Computed values

Q: What does BLYP give for CaTi2O4-type magnesium chromite?
A: The volume is 9.8 Å3/atom.
Measurements on MgCr2O4 (Fd-3m) find a volume of 10.32 Å³/atom (293 K, diffraction).